DFT results

We ran HSE06 on Al1 B1 N2 [Pm, monoclinic] (+3.6% biaxial strain in the (100) plane, other dimensions held) and found that its computed band gap is 2.75 eV.
When Ba1 Ca1 Cd1 Se3 [Cmcm, orthorhombic] is calculated with HSE06, the computed smallest direct gap is 2.746 eV.
We ran PBEsol+DMFT on Al4 Ti1 [R$\bar{3}$m, rhombohedral] and found that its largest lasting moment of a d shell in the paramagnet is 0.174 μB, its largest instantaneous moment of a d shell is 1.650 μB and its mass enhancement of the quasiparticles is 1.113.
We ran r²SCAN on B4 Mg1 Y1 [P6/mmm, hexagonal] (1 + 1 superlattice) and found that its resistivity times mean free path, ρλ (along c) is 25.63 10⁻¹⁶ Ω m².
When Mg2Zn2S3Te [Amm2] (-3.6% uniaxial strain along [010]) is calculated with MS-PBEl, the computed smallest direct gap is 1.617 eV.
When Fe3 Ga12 Ru1 [Amm2, orthorhombic] is calculated with r²SCAN, the mean electron mass is 0.94 m_e.
We ran HISS on O2 Si1 [Ibam, orthorhombic] and found that its volume is 13.5 Å³/atom. Experimentally, O2 Si1 (P3221) has a volume of 12.58 Å³/atom (298 K, diffraction).
When H5 In1 Rb2 [I4mm, tetragonal] is calculated with HISS, the volume is 20.4 Å³/atom.
We ran PBEsol on Zr5Al [Cmmm] and found that its density of states within about 0.2 eV of the Fermi level is 1.080 states/eV per atom, its shear modulus (Hill average) is 35.28 GPa, its Young's modulus (Hill average) is 94.90 GPa, its Poisson's ratio (Hill average) is 0.345, its longitudinal speed of sound in a polycrystal is 4.840 km/s and its transverse speed of sound in a polycrystal is 2.356 km/s.
When Li1 Na1 Rb2 Se4 Zn2 [C222, orthorhombic] is calculated with r²SCAN, the volume is 25.7 Å³/atom.
When Ga4 In1 P4 Sb1 [R3m, rhombohedral] is calculated with r2SCAN+D4+SOC (remark: doubtful: it includes the strain energy of another functional's geometry), the energy of formation is -0.37 eV/atom.
When Ni3 Rh2 [I4/mmm, tetragonal] is calculated with PET-OMat-S (machine-learned potential), the shear modulus (Hill average) is 92.67 GPa, the Young's modulus (Hill average) is 242.4 GPa, the elastic constant C11 is 347.4 GPa, the elastic constant C12 is 127.5 GPa, the elastic constant C13 is 177.8 GPa and the elastic constant C33 is 243.9 GPa.